| Crystal | Space group | System | Method | Remark | Result | experiment |
|---|---|---|---|---|---|---|
| Ni8N | Fm-3m, cubic | ISPIN = 1 | vdW-DF-cx | - | electronic density of states near the Fermi level (within about 0.2 eV) 1.590 states/eV per atom | - |
| Fe3Ni5 | P4/mmm, tetragonal | at 3 GPa | DFT-PBEsol | - | V/N 11 Å^3/atom | - |
| MgNi2O5 | Cmcm | spins alternating (110) planes | vdW-DF | doubtful: it includes the strain energy of another functional's geometry | relative energy E_rel (FM-initialized state taken as zero) 6.97 meV per Ni atom | - |
| LaGaH6 | R-3m, rhombohedral | - | MACE-MPA-0 (machine-learned potential) | - | elastic stiffness coefficient c11 129.6 GPa; elastic stiffness coefficient c12 43.26 GPa; elastic stiffness coefficient c13 36.58 GPa; elastic stiffness coefficient c33 84.28 GPa; elastic stiffness coefficient c44 6.03 GPa | - |
| CaMgPH | R-3m, rhombohedral | biaxially strained by +1% in the (0001) plane | DFT-HSE06 | - | V/N 19 Å^3/atom | - |
| Rb2Hg3Pb2S8 | P-1 | - | PET-MAD-S 1.6 (machine-learned potential) | - | shear modulus (VRH average) 6.83 GPa; Hill Young's modulus E_H 17.97 GPa; Poisson's ratio (Hill) 0.314; polycrystalline longitudinal sound velocity 2.175 km s⁻¹; transverse acoustic velocity v_T in polycrystalline form 1.132 km s⁻¹; elastic-constant Debye temperature T_D 121.4 K | - |
| BaLaAgS3 | Cmcm, orthorhombic | - | DFT-r2SCAN | - | lattice parameter a 4.254 angstrom; cell parameter along the b axis 13.78 angstrom; c lattice constant 10.78 angstrom; calculated density 5.045 g/cc; ⟨d_NN⟩ 2.702 angstrom | - |
| AgGaS2 | P3m1, trigonal | under uniaxial strain of +3% in the [11-20] direction | DFT-HSE06 | - | V/N 19 Å^3/atom | unstrained AgGaS2 (I-42d): volume = 21.15 Å³/atom (diffraction) |
| Pd3Tl2SeS | R3m | - | BLYP | doubtful: it includes the strain energy of another functional's geometry | heat of formation -0.2 eV per atom | - |
| HfGeO4 | Cmmm, orthorhombic | biaxially strained by -1.2% in the (100) plane | WC | - | calculated band gap E_g 1.4 eV | - |
| TaW2Mo3 | I4/mmm, tetragonal | - | DFT-PBEsol | - | heat of formation -0.1 eV per atom | - |
| Ti3RuZn2 | P4/mmm | - | DFT-HSE06 | doubtful: it includes the strain energy of another functional's geometry | heat of formation -0.4 eV per atom | - |
| TaV5Nb | P-1 | at 5 GPa | DFT-HSE06 | - | calculated band gap E_g 0.0 eV | - |
| V3Al | Cmcm, orthorhombic | - | DFT-r2SCAN | doubtful: the average over energy may be far from the value at the Fermi level itself, and can even change the other way | electronic density of states near the Fermi level (within about 0.2 eV) 0.651 states/eV per atom | - |
| Cs2NaNF6 | Fm-3m, cubic | at 6 GPa | DFT-HSE06 | - | V/N 14 Å^3/atom | - |
| beta-Y2Si2O7 | C2/m | - | HSE03 | - | calculated direct band gap 6.325 eV | - |
| PdPt2NiGe2 | P3m1, trigonal | under uniaxial strain of +3% in the [1-100] direction | MACE-MPA-0 (machine-learned potential) | - | energy relative to the unstrained structure 3.844 meV per atom; σ_uniaxial (tensile > 0) 2.592 GPa | - |
| LaInS2 | R-3m | - | DFT-PBEsol | - | lowest optical phonon frequency at Γ (imaginary shown as negative) 53.30 cm^-1 | - |
| Mo2VS6 | C2/m, monoclinic | - | MGGAC | - | magnetic moment per atom 0.1 μB/atom | - |
| Rb2TeCl4Br2 | I4/mmm | - | OFR2 | - | calculated direct band gap 2.484 eV | - |
| Al6Pb5 | R-3c, rhombohedral | - | DFT-r2SCAN | - | elastic stiffness coefficient c44 21.88 GPa; Poisson's ratio (Hill) 0.264; polycrystalline longitudinal sound velocity 3.396 km s⁻¹; transverse acoustic velocity v_T in polycrystalline form 1.922 km s⁻¹; elastic-constant Debye temperature T_D 212.2 K | - |
| tetragonal SrSnO3 | I4/mcm, tetragonal | - | DFT-PBEsol | - | V/N 13 Å^3/atom | SrSnO3 (Pnma): volume = 13.07 Å³/atom (diffraction) |
| SnClI | Pnma, orthorhombic | - | rVV10 | - | calculated direct band gap 2.328 eV | - |
| ZrW2NbC4 | C2/m, monoclinic | biaxially strained by +1.6% in the (001) plane | PET-OMat-S (machine-learned potential) | - | energy relative to the unstrained structure 10.14 meV per atom; ⟨σ_∥⟩ (tension positive) 8.892 GPa | - |
| La3In4Ge2 | C2/m, monoclinic | - | DFT-HSE06 | without LO-TO splitting | highest phonon wavenumber at q = 0 (without LO–TO splitting) 197 cm^-1 | - |
| CoCu2Al4 | C2/m, monoclinic | ε_biax = +3% in the (001) plane, all other strains zero | EAM (force field) | doubtful: it relaxed to a cell whose proportions differ from the given one's by over 8% | energy relative to the unstrained structure 18.59 meV per atom; ⟨σ_∥⟩ (tension positive) 6.576 GPa | - |
| Fe2Co5Ni5 | C2/m, monoclinic | biaxially strained by -1% in the (010) plane | DFT-PBEsol | - | electronic density of states near the Fermi level (within about 0.4 eV) 1.052 states/eV per atom; spin polarization near E_F -53.75 %; largest local magnetic moment (spin contribution) 2.633 μB; energy relative to the unstrained structure 1.913 meV per atom; ⟨σ_∥⟩ (tension positive) -3.068 GPa | - |
| Cd2InSn | P21/m | - | DFT-HSE06 | - | calculated band gap E_g 0.0 eV | - |
| ZrSnS4 | P-4m2, tetragonal | under uniaxial strain of -1% in the [001] direction | SCAN0 | - | calculated direct band gap 2.717 eV | - |
| Ti2N2S | Cmc21, orthorhombic | under uniaxial strain of +1% in the [001] direction | GW (G₀W₀@r2SCAN) | doubtful: the step to a band edge, which was taken from another method's bands, may not hold here | calculated band gap E_g 2.7 eV | - |
| C7H6N4Se3 | P-1, triclinic | - | r2SCAN+D3(BJ) | - | average electron effective mass 1.59 m0 | - |
| Ba2Bi2O5 | Ima2, orthorhombic | - | DFT (LDA) | doubtful: it includes the strain energy of another functional's geometry | heat of formation -2.1 eV per atom | - |